DFT results

tetragonal copper indium oxide (P4mm) | r2SCAN | cell volume per atom: 12.4 Å^3/atom; vs expt.: CuInO2 (R-3m): volume = 13.60 Å³/atom (diffraction)
RuMg (P4/mmm) | WC | computed band gap Eg: 0.00 eV
Ga3AlB2N6 (Cm) | HSE06@PBE | computed minimum direct band gap: 4.225 eV
rhombohedral MgHgPb3Te5 (R3m) | PBE | cell volume per atom: 32.4 Å^3/atom
cubic NbBiBa2O6 (Fm-3m) | PBE | density ρ: 6.862 g cm⁻³ | average nearest-neighbour interatomic distance: 2.245 Å | unit cell dimension a: 8.667 Å | mean bond length between the Bi site and its 6 nearest neighbours: 2.336 Å
PtPdSi2 (Pmn21), +2.4% uniaxial strain along [100] | PBEsol | average DOS within approximately ±0.2 eV of the Fermi level: 0.225 states/eV per atom | strain energy Es: 3.016 meV/atom | uniaxial stress (+ tensile, − compressive): 2.769 GPa
tetragonal HfZrSr2O6 (P4/mmm), in the Ba2ZrHfO6 lattice | HSE06@PBE | computed band gap Eg: 5.22 eV
InAl2 (Immm) | PET-MAD-S 1.6 (machine-learned potential) | frequency of the lowest Γ-point optical mode (negative values denote imaginary frequencies): 93.70 1/cm